DFT results

When Ta<sub>2</sub>W in Fmmm is calculated with DFT (PBEsol), the volume is 16.9 Å³ per atom.
We ran HSE06@PBE on Nb<sub>2</sub>O<sub>5</sub> in P2<sub>1</sub>/m (uniaxially strained by +1.2% along [100]) and found that its calculated band gap is 4.58 eV. As measured, unstrained Nb2O5 (phase not stated) has a band gap of 3.4 eV (approximate).
When Zn<sub>2</sub>HgMgTe<sub>4</sub> in P-4m2 (-2.25% strain along the [100] axis, no transverse cell relaxation) is calculated with DFT (PBEsol), the calculated band gap is 0.60 eV.
We ran DFT (PBE) on AlScYN<sub>3</sub> in Imm2 (remark: doubtful) and found that its mean electron effective mass is 0.28 electron masses.
We ran GW (G0W0 from PBE) on Au<sub>2</sub>LiKS<sub>2</sub> in Amm2 and found that its calculated band gap is 2.87 eV.
When defect chalcopyrite Ga<sub>2</sub>CdTe<sub>4</sub> (+1.2% equibiaxial strain in (001)) is calculated with DFT (PBEsol), the strain normal to the (001) plane is -1.289 %.
We ran DFT (PBEsol) on ScGaN<sub>2</sub> in P-4m2 (remark: without LO-TO splitting) and found that its highest zone-center phonon frequency is 642 cm⁻¹.
When TiGeSi2O8 in Imm2 (on the lattice of SnGeSi2O8) is calculated with DFT (PBEsol), the calculated smallest direct gap is 1.592 eV.
When IrSb3 in Im-3 (on the lattice of CoSb3) is calculated with optB88-vdW, the calculated band gap is 0.34 eV.
When Al<sub>2</sub>Mo<sub>3</sub>Nb<sub>3</sub> in R32 is calculated with DFT-LDA (remark: doubtful: it includes the strain energy of another functional's geometry), the formation energy is -0.23 eV per atom.
We ran optB86b-vdW on Al4Se3S in P3m1 and found that its hole mass (harmonic mean over directions) is 0.453 m_e.
When Mo<sub>3</sub>WS<sub>8</sub> in P-6m2 (-1% equibiaxial strain in (0001)) is calculated with PBE+D3(BJ), the volume is 17.0 Å³ per atom.
We ran DFT-LDA on Au<sub>2</sub>Rb<sub>2</sub>I<sub>5</sub>Cl in Cm (-2% equibiaxial strain in (100)) and found that its energy relative to the unstrained cell is 5.597 meV/atom and its mean in-plane stress, positive in tension is -1.415 GPa.
When InCuO<sub>2</sub> in P4mm is calculated with SevenNet-l3i5 (machine-learned potential) (remark: doubtful: it relaxed to a cell whose proportions differ from the given one's by over 8%), the volume is 13.9 Å³ per atom. As measured, InCuO2 (R-3m) has a volume of 13.60 Å³/atom (diffraction).
We ran DFT (PBEsol) on Zr<sub>2</sub>SrBaO<sub>6</sub> in Amm2 and found that its calculated band gap is 3.21 eV.
We ran r2SCAN meta-GGA on TiO<sub>2</sub>(B) in C2/m (uniaxially strained by +3.6% along [001]) and found that its calculated smallest direct gap is 3.296 eV. In the lab, unstrained TiO2 (anatase, I41/amd) shows a smallest direct gap of 3.5 eV.
We ran DFT (PBEsol) on Cs3CoBr5 in I4/mcm (spins ferromagnetic) and found that its largest spin moment on one atom is 2.408 μB.
When AlGa<sub>3</sub>N<sub>3</sub>Sb in Pmm2 is calculated with r2SCAN meta-GGA, the density is 5.248 g/cm³, the mean distance to the nearest neighbour is 2.023 Å, the lattice constant a is 3.122 Å, the lattice constant b is 3.179 Å, the lattice constant c is 12.75 Å and the mean distance from the N site to its 4 nearest neighbours is 1.939 Å.
When Al<sub>4</sub>SbAs<sub>3</sub> in P-43m (uniaxially strained by -3% along [001]) is calculated with CHGNet 0.3.0+D3(BJ) (machine-learned potential), the energy relative to the unstrained cell is 0.378 meV/atom and the uniaxial stress, positive in tension is -0.224 GPa.
When a 2D sheet of InOCl (+2.4% in-plane biaxial strain) is calculated with optB88-vdW, the electron affinity is 5.74 eV.
When Ta<sub>2</sub>O<sub>5</sub> in Pmmn (uniaxially strained by +1.5% along [010]) is calculated with DFT (PBE), the volume is 14.2 Å³ per atom. Measurements on unstrained Ta2O5 (Pmmm) find a volume of 12.73 Å³/atom (diffraction).
When Ti<sub>2</sub>CaSr<sub>2</sub>O<sub>7</sub> in I4mm (+0.75% equibiaxial strain in (100)) is calculated with revPBE, the mean electron effective mass is 0.62 electron masses.
We ran DFT (PBEsol) on PbBeS2 in P3m1 and found that its volume is 21.9 Å³ per atom.
We ran DFT-LDA on Re<sub>5</sub>As<sub>4</sub> in I4/m and found that its density of states within about 0.2 eV of the Fermi level is 0.675 states/eV per atom.
We ran DFT (PBEsol) on MoV<sub>2</sub>TaO<sub>6</sub> in R3 (+1% strain along the [0001] axis, no transverse cell relaxation) and found that its density of states within about 0.2 eV of the Fermi level is 0.415 states/eV per atom, its spin polarisation near the Fermi level is 74.73 % and its largest spin moment on one atom is 1.496 μB.
We ran DFT (PBE) on HfZrN<sub>2</sub> in Pmmn and found that its formation energy is -1.71 eV per atom.
We ran DFT (PBE) on Ti<sub>3</sub>ZrN<sub>4</sub> in C2/m (uniaxially strained by +1.5% along [001]) and found that its volume is 10.3 Å³ per atom.
We ran DFT (PBEsol) on TbAs in Fm-3m (-0.75% equibiaxial strain in (001)) and found that its net magnetic moment is 2.99 μB per atom.
We ran HSE06@PBE on Hf<sub>7</sub>Ba<sub>2</sub>S<sub>16</sub> in R-3 and found that its calculated smallest direct gap is 2.889 eV.
When Pd is calculated with optB88-vdW, the elastic constant C44 is 66.15 GPa, the Poisson's ratio (Hill average) is 0.391, the longitudinal speed of sound in a polycrystal is 4.404 km/s, the transverse speed of sound in a polycrystal is 1.863 km/s and the elastic Debye temperature is 252.7 K. As measured, Pd (Fm-3m) has a C44 of 72 GPa (fcc, 300 K), a Poisson's ratio of 0.39 (fcc, 298 K, annealed), a longitudinal speed of sound of 4.57 km/s (ultrasonic), a transverse speed of sound of 2.005 km/s (cubic, 0 K) and a Debye temperature of 275 K (fcc, 298 K, calorimetric).
We ran rev-vdW-DF2 on AlInPI in P4mm and found that its formation energy is -0.13 eV per atom.
When SnTi<sub>2</sub>Pb<sub>3</sub>O<sub>9</sub> in Pm (+0.75% equibiaxial strain in (001)) is calculated with LAK, the hole mass (harmonic mean over directions) is 0.687 m_e, the energy relative to the unstrained cell is 0.865 meV/atom and the mean in-plane stress, positive in tension is 1.616 GPa.